Computed values

ordered Sn0.25Ge0.75 in P-4m2
functional: GFN1-xTB (tight binding)
volume: 26.1 Å³/atom

Pb1 S1 Se1 Sn1 in I-4m2
functional: DFT (PBEsol)
volume: 26.1 Å³/atom

Cr3Si-type V3As
functional: DFT (r2SCAN)
volume: 13.0 Å³/atom

Ag5NiSn2 in Pmm2
functional: DFT (PBEsol)
volume: 17.2 Å³/atom

ordered Sn0.125Si0.375Ge0.5 in P-43m
functional: DFT (PBEsol)
volume: 23.0 Å³/atom

Sn2TeSSe2 in P2/m
functional: PBE+D3(BJ)
volume: 26.1 Å³/atom

Cd4HgS5 in R3m
functional: MACE-MPA-0 (machine-learned potential)
volume: 26.5 Å³/atom

ScGeSbTe4 in Cm
functional: rev-vdW-DF2
volume: 29.9 Å³/atom

L12 ScIn3 in Pm-3m
functional: MACE-MPA-0 (machine-learned potential)
volume: 23.3 Å³/atom
expt.: volume 22.18 Å³/atom (diffraction)

HfTiSi2 in P21/m
functional: SevenNet-0 (machine-learned potential)
volume: 16.2 Å³/atom

ordered BiSbS1.5Se1.5 in P1
functional: PBE+D3(BJ)
volume: 25.9 Å³/atom

ordered Si2.5Sn0.25Ge0.25C2 in P1
functional: GFN1-xTB (tight binding)
volume: 13.4 Å³/atom

ordered InAs0.75Sb0.25 in P-43m
functional: PET-MAD-S 1.6 (machine-learned potential)
volume: 30.0 Å³/atom

Cd3 Na1 in Fm-3m
functional: MACE-MPA-0 (machine-learned potential)
volume: 23.3 Å³/atom

Mo3 Pt1 Se4 Te4 in Pm
functional: rVV10
volume: 24.3 Å³/atom

Bi2Te3-type In2Te3
functional: PBE+D4
volume: 30.4 Å³/atom
expt.: In2Te3 (F-43m): volume 35.18 Å³/atom (diffraction)

Al1 Ge1 H1 Sr1 in P3m1
functional: DFT (PBEsol)
volume: 18.7 Å³/atom

Al1 As2 Ga2 Sb1 in P1
functional: DFT (PBE)
volume: 25.8 Å³/atom

ordered GaSb0.4P0.4As0.2 in P1
functional: DFT (PBE)
volume: 24.7 Å³/atom

C1 Mo1 N1 Nb1 in P3m1
functional: DFT (PBE)
volume: 10.8 Å³/atom

Cu2 In1 O16 Sc1 W4 in C2
functional: DFT (PBE)
volume: 11.9 Å³/atom

Cu in Fm-3m
functional: DFT (PBEsol)
volume: 11.3 Å³/atom
expt.: volume 11.49 Å³/atom (180 K, diffraction)

HfSnTi2O8 in C2
functional: SevenNet-0+D3(BJ) (machine-learned potential)
volume: 10.6 Å³/atom

O1 S1 Th1 in P4/nmm
functional: DFT (r2SCAN)
volume: 17.9 Å³/atom
expt.: volume 17.62 Å³/atom (100 K, diffraction)

antiperovskite Ca3PbO in Pm-3m
functional: DFT (PBEsol)
volume: 22.2 Å³/atom
expt.: volume 22.77 Å³/atom (diffraction)

AlInPO5 in P1
functional: DFT (PBEsol)
volume: 11.5 Å³/atom

AuIn4 in Ccce
functional: DFT (PBEsol)
volume: 24.1 Å³/atom

F1 H1 Hf1 Te1 in Pmmm
functional: DFT (PBE)
volume: 22.4 Å³/atom

Cl6 La1 Y1 in P-6
functional: PET-OMAD-S+D3(BJ) (machine-learned potential)
volume: 24.1 Å³/atom

Al1 Ga5 Sb6 in C222
functional: DFT (r2SCAN)
volume: 29.0 Å³/atom

Co1 Ni6 in C2/m
functional: MEAM (force field)
volume: 11.0 Å³/atom

Cu3 Nb1 S1 Se3 in R3m
functional: DFT (PBE)
volume: 22.8 Å³/atom